First-principles data

In4NSb3 (P3m1) | TM | atomic volume 29 A^3/atom
ZnAu2Sc3 (P4/mmm) | DFT (r2SCAN) | atomic volume 19 A^3/atom
CuPd2Ge (Pmmn) | PET-OMat-S (machine-learned potential) | atomic volume 14 A^3/atom
NbPt3 (Pmmn) | DFT-PBEsol | atomic volume 15 A^3/atom; vs experimental value: NbPt3 (P21/m): volume 15.35 Å³/atom (diffraction)
Al2NiIr2MnZr2 (P-4m2) | MACE-MPA-0 (machine-learned potential) | atomic volume 16 A^3/atom
TiGe3 (Cmcm) | DFT-PBEsol | atomic volume 16 A^3/atom
Lu2SSe2 (Imm2) | DFT-PBEsol (remark: doubtful: it relaxed to a cell whose proportions differ from the given one's by over 8%) | atomic volume 26 A^3/atom
ordered NiCoSi0.75Ge0.25 (Pm) | DFT-PBEsol | atomic volume 11 A^3/atom
ordered ZnSe0.5Te0.5 (R3m), R3m ordering, 38% unlike pairs | PET-OMat-S (machine-learned potential) | atomic volume 27 A^3/atom
Pb3SnTi2O9 (P4/mmm), at 1.5 GPa | DFT-PBEsol | atomic volume 12 A^3/atom
β-CuCNS (R3m), -0.8% uniaxial strain along [11-20] | DFT (r2SCAN) | atomic volume 17 A^3/atom; vs experimental value: unstrained CuCNS (Pbca): volume 16.53 Å³/atom (diffraction)
Pt4Cu3AgBi8 (P-3m1) | DFT (r2SCAN) | atomic volume 23 A^3/atom
SnSc3 (Pm-3m) | DFT-PBEsol | atomic volume 22 A^3/atom
Pd5Si (P-62m) | DFT-PBEsol | atomic volume 14 A^3/atom
CsLaGe2O6 (P4/mmm) | DFT (r2SCAN) | atomic volume 12 A^3/atom
ordered In0.6Ga0.4N (C2/m) | DFT-PBEsol | atomic volume 11 A^3/atom
Fe15Mn (Pm-3m) | SevenNet-l3i5 (machine-learned potential) | atomic volume 12 A^3/atom
C2H12Al2N2 (P2_1/c) | rVV10 | atomic volume 9 A^3/atom
GaAlO3 (C2/c) | SevenNet-l3i5 (machine-learned potential) | atomic volume 10 A^3/atom
Cu2ScLuO2Se2 (P4mm), uniaxial strain ∥ [110]: -3% | DFT-PBEsol | atomic volume 15 A^3/atom
CuAuSn6 (R-3) | DFT-PBEsol | atomic volume 24 A^3/atom
Cu2Au7 (P-31m) | DFT-PBEsol | atomic volume 16 A^3/atom
CSe2 (P42/mnm), at 2 GPa | CHGNet 0.3.0+D3(BJ) (machine-learned potential) (remark: doubtful: it relaxed to a cell whose proportions differ from the given one's by over 8%) | atomic volume 26 A^3/atom
AlGa3NSb3 (R3m) | DFT (r2SCAN) | atomic volume 24 A^3/atom
ZnRu4Ni2Hf (Amm2) | HSEsol | atomic volume 13 A^3/atom
Al2TiCa3O9 (P-3m1) | MACE-MPA-0 (machine-learned potential) | atomic volume 11 A^3/atom
Al2Co2AuFeTi2 (P-4m2), -1.5% isotropic strain within the (001) plane | DFT-PBEsol | atomic volume 13 A^3/atom
beta-KrF2 (P42/mnm), at 8 GPa | r2SCAN+D3(BJ) | atomic volume 16 A^3/atom
BiInAu2 (P4/mmm) | DFT (r2SCAN) | atomic volume 24 A^3/atom
Cs2InH4F (P4/mmm) | r2SCAN+D3(BJ) | atomic volume 22 A^3/atom
Al3Sb2As (Cmcm), uniaxial strain ∥ [001]: -1.2% | PET-MAD-S 1.6 (machine-learned potential) | atomic volume 22 A^3/atom
Cr2Sr3O8 (R-3m), uniaxial strain ∥ [0001]: -0.75% | DFT (r2SCAN) | atomic volume 14 A^3/atom; vs experimental value: unstrained Cr2Sr3O8 (R-3m): volume 13.89 Å³/atom (diffraction)